Compound; Space group; Method; Volume [Å³ per atom]; experiment
Ba2HgAs2; No. 25; r2SCAN+rVV10; 32; -
NaCd4As3; No. 166; DFT (r2SCAN); 25; volume 24.12 Å³/atom (200 K, diffraction)